Simulation summary

Formula, Symmetry, Functional, Bulk elastic modulus [GPa], experiment
ZrGeO4, I41/a, PBEsol, 224, bulk modulus = 238 GPa (high-pressure angle-dispersive powder X-ray diffraction)
W2RhAl5, P4/mmm, PBEsol, 173, -